{"compound": "tetragonal C2GePb", "space_group": "P-4m2, #115", "system": "neutral H_i defect, 32-atom supercell, referenced to the pure elements", "method": "DFT-PBE", "remark": "doubtful: it includes the strain energy of another functional's geometry", "defect formation energy [eV]": 1.4}
{"compound": "monoclinic Mg2N4SiSn", "space_group": "C2, #5", "system": "Bi_Sn defect, 1 of 4 replaced", "method": "DFT-PBE", "calculated widest band gap in the vicinity of the Fermi level [eV]": 1.114, "calculated electronic gap between occupied and empty levels [eV]": 0.000}
{"compound": "wurtzite CSi", "system": "(11-20)-oriented surface, 7.7 Å layer with hydrogen surface passivation", "method": "WC", "calculated VBM–CBM gap [eV]": 3.0, "experiment": "bulk CSi (2H, P63mc): band gap 3.3 eV (indirect)"}
{"compound": "HfTiGeSi3", "space_group": "C2", "method": "PET-OMat-S (machine-learned potential)", "min. optical phonon freq. at Γ (imag. as negative) [cm⁻¹]": 125.8}
{"compound": "Hf2CSn MAX phase", "space_group": "P63/mmc", "system": "In substituting for Sn, 1 in 8", "method": "DFT-r2SCAN", "lattice parameter along the a axis [Å]": 3.328, "c lattice constant [Å]": 14.43, "average nearest-neighbor distance at the 12-coordinate dopant site [Å]": 3.203, "change in average atomic volume [%]": 0.120}
{"compound": "rhombohedral Al3AsInSb3", "space_group": "R3m, #160", "system": "(11-20)-oriented surface, 8.7 Å thick film", "method": "HSEsol", "calculated VBM–CBM gap [eV]": 0.9}
{"compound": "BiSbSe3", "system": "Ti_Bi defect in a sheet, 1 of 4 replaced", "method": "DFT-PBEsol", "remark": "doubtful: the moment doesn't fit the electron count, so bands are partly filled on this k-mesh", "calculated widest band gap in the vicinity of the Fermi level [eV]": 0.574, "calculated electronic gap between occupied and empty levels [eV]": 0.000}
{"compound": "trigonal GeSi3", "space_group": "P3m1, #156", "method": "HSE06@PBE", "calculated minimum vertical band gap [eV]": 1.289}
{"compound": "SnGeSTe", "space_group": "R3m", "method": "DFT-PBEsol", "formation energy [eV atom⁻¹]": -0.3}
{"compound": "monoclinic PtZnZr4", "space_group": "C2/m, #12", "method": "DFT-PBEsol", "formation energy [eV atom⁻¹]": -0.5}
{"compound": "Hf4Si4P2ICl", "space_group": "I4mm", "method": "PET-OMat-S (machine-learned potential)", "formation energy [eV atom⁻¹]": -0.7}
{"compound": "Ge4SSe7", "space_group": "C2", "system": "neutral Ge vacancy (next to 4 Se), 36-atom cell", "method": "DFT-r2SCAN", "mean outward relaxation of the nearest neighbours around the defect [Å]": -0.607, "maximum host-atom displacement Δr_max [Å]": 1.009}
{"compound": "ScAl2In3N6", "space_group": "P2/m", "method": "PET-OMat-S (machine-learned potential)", "remark": "doubtful: the cell and its end members may not have kept one structure", "ScInN2–AlInN2 mixing energy (P2/m endmembers as reference) [meV/atom]": 45.12}
{"compound": "beta-GaTe", "system": "two-dimensional crystal, number of layers: 3", "method": "PBE+D4", "calculated minimum vertical band gap [eV]": 1.061, "experiment": "GaTe (P63/mmc): smallest direct gap 1.45 eV (film, optical transmission)"}
{"compound": "tetragonal AuZr2", "space_group": "I4/mmm, #139", "method": "DFT (LDA)", "electronic density of states near the Fermi level (within about 0.2 eV) [states/eV per atom]": 0.537, "mean carrier speed at the Fermi energy [10⁵ m/s]": 4.176}
{"compound": "tetragonal KMgN2Sc", "space_group": "P-4m2, #115", "system": "Bi_Mg defect, 1 of 8 replaced", "method": "DFT-PBE", "remark": "doubtful: it includes the strain energy of another functional's geometry", "substitution energy E_sub [eV]": 3.2}
{"compound": "MgV2O6", "space_group": "C2/m", "system": "(110) surface, 9.8 Å film", "method": "LDA+U", "remark": "doubtful: it includes the strain energy of another functional's geometry", "surface energy per unit area [J m-2]": 0.9}
{"compound": "orthorhombic B3NP2", "space_group": "Imm2, #44", "system": "(100)-oriented surface, 7.5 Å thick film", "method": "SCAN", "remark": "doubtful: it includes the strain energy of another functional's geometry", "surface energy per unit area [J m-2]": 1.3}
{"compound": "zincblende NSc", "system": "neutral V_Sc defect, 32-atom host supercell", "method": "DFT-PBE", "calculated widest band gap in the vicinity of the Fermi level [eV]": 1.705, "calculated electronic gap between occupied and empty levels [eV]": 0.428, "experiment": "undoped NSc (Fm-3m): band gap 0.9 eV"}
{"compound": "trigonal HfReSi", "space_group": "P31m, #157", "system": "neutral Hf_Re defect, 27-atom host supercell", "method": "DFT-r2SCAN", "electronic density of states near the Fermi level (within about 0.4 eV) [states/eV per atom]": 0.340}
{"compound": "trigonal As2Cd2Sr", "space_group": "P-3m1, #164", "system": "(0001)-oriented surface, 14.7 Å thick film", "method": "DFT-PBEsol", "surface energy per unit area [J m-2]": 0.5}
{"compound": "monoclinic C2MoN4Ta4W", "space_group": "Cm, #8", "method": "PET-MAD-S 1.6 (machine-learned potential)", "bulk elastic modulus [GPa]": 287}
{"compound": "CuAu-ordered AlAs2In", "system": "Ga_In defect, 1 of 8 replaced", "method": "DFT-PBEsol", "substitution energy E_sub [eV]": -0.2}
{"compound": "trigonal IKMgNiO6", "space_group": "P312, #149", "system": "(11-20)-oriented surface, 5.2 Å thick film", "method": "DFT-PBEsol", "ionization energy [eV]": 5.9}
{"compound": "Si5GeN8", "space_group": "Pm", "system": "neutral N vacancy (site 6 of 8), 28-atom cell, from the pure elements", "method": "MACE-MPA-0 (machine-learned potential)", "defect formation energy [eV]": 4.7}
{"compound": "monoclinic Al6NbTa", "space_group": "C2/m, #12", "method": "DFT-PBEsol", "minimum interatomic distance [Å]": 2.701}
{"compound": "PtMoSe3Te", "space_group": "P3m1", "method": "DFT (LDA)", "electronic density of states near the Fermi level (within about 0.4 eV) [states/eV per atom]": 0.476}
{"compound": "trigonal CoCuNi", "space_group": "P3m1, #156", "method": "MACE-MPA-0 (machine-learned potential)", "remark": "without LO-TO splitting", "highest-frequency Γ mode without LO–TO splitting [cm⁻¹]": 245}
{"compound": "tetragonal CoSi3Th", "space_group": "I4mm, #107", "system": "Al_Si defect (5-fold site), 1 of 15 replaced", "method": "vdW-DF-cx", "electronic density of states near the Fermi level (within about 0.4 eV) [states/eV per atom]": 0.400}
{"compound": "TiP-type AsZr", "method": "DFT-PBEsol", "lattice parameter along the a axis [Å]": 3.783, "c lattice constant [Å]": 12.82, "experiment": "a = 3.8, c = 12.87 Å (hexagonal)"}
{"compound": "tetragonal C2NbTa", "space_group": "P4/mmm, #123", "system": "(110)-oriented surface, 11.1 Å thick film", "method": "DFT (LDA)", "remark": "doubtful: it includes the strain energy of another functional's geometry", "surface energy per unit area [J m-2]": 2.0}
{"compound": "monoclinic Fe6Mn", "space_group": "C2/m, #12", "system": "(100)-oriented surface, 4.4 Å thick film", "method": "DFT-r2SCAN", "remark": "doubtful: it includes the strain energy of another functional's geometry", "surface energy per unit area [J m-2]": 2.6}